When Ru4Zn2Si3 (I4/mmm) is calculated with DFT-r2SCAN, the cell volume per atom is 12.7 Å3/atom.
When SnSe (R3m, rhombohedral) is calculated with r²SCAN+rVV10, the cell volume per atom is 27.0 Å3/atom. Measurements on SnSe (Fm-3m) find a volume of 27.27 Å³/atom (diffraction).
We ran r²SCAN+rVV10 on VTe4 (P4/mcc, tetragonal) and found that its cell volume per atom is 29.5 Å3/atom.
When KAuF6 (R-3, rhombohedral) is calculated with r²SCAN+rVV10, the cell volume per atom is 13.9 Å3/atom. In the lab, KAuF6 (R-3m) shows a volume of 14.83 Å³/atom (diffraction).
When alpha-LiMgN (F-43m, cubic) is calculated with DFT-HSE06, the cell volume per atom is 10.1 Å3/atom.
When PrSi2 (I41/amd, tetragonal) is calculated with DFT-r2SCAN, the cell volume per atom is 21.2 Å3/atom.
We ran r²SCAN+rVV10 on RaHfS3 (P63/mmc) and found that its cell volume per atom is 25.8 Å3/atom.
We ran DFT-r2SCAN on MgTa2N3 (P63/mcm, hexagonal) and found that its cell volume per atom is 10.2 Å3/atom.